Computed values

In experiments on O4VY (I41/amd), the highest zone-centre phonon is 891 cm⁻¹ (powder, FT-Raman). zircon-type O₄VY was studied in DFT-r2SCAN (remark: without LO-TO splitting), where its top zone-centre optical mode equals 914 cm-1.

Within DFT-r2SCAN, Y4C7 in P21/c (remark: without LO-TO splitting) is found to have a top zone-centre optical mode of 1799 cm-1.